At the DFT (PBEsol) level, the CaGaN (100) surface (P4/nmm) (7.1-Å-thick slab) shows a WF of 3.00 eV.
At the DFT (PBE) level, the TiWRh2 (110) surface (P4/mmm) (5.9-Å-thick slab) shows a WF of 4.33 eV.
At the DFT (PBE) level, a neutral Ga vacancy in a sheet of gallium germanium telluride (GaGeTe) (supercell size: 24 atoms) (remark: doubtful) shows a WF of 4.88 eV.
According to DFT (PBEsol), the LiAg2Ga (110) surface (Fm-3m) (6.6-Å-thick slab) has a WF of 4.16 eV.
According to DFT (PBE), the (010) surface of Ta2NbC3 (Immm) (8.9 Å film) has a WF of 3.67 eV.
At the r2SCAN+rVV10 level, the PtNiGe2 (010) surface (P2_1/m) (3.6-Å-thick slab) shows a WF of 5.13 eV.
At the DFT (PBE) level, the (111) surface of fluorite-type CoSi2 (Fm-3m) (18.6 Å film) shows a WF of 5.10 eV. In the lab, CoSi2 (Fm-3m) shows a work function of 4.4 eV.
According to DFT-LDA, a sheet of MoTe2 (P21/m) (2 layers) has a WF of 4.67 eV. Experiment gives MoTe2 (1T' (monoclinic), P21/m) a work function of 4.5 eV (film, UPS).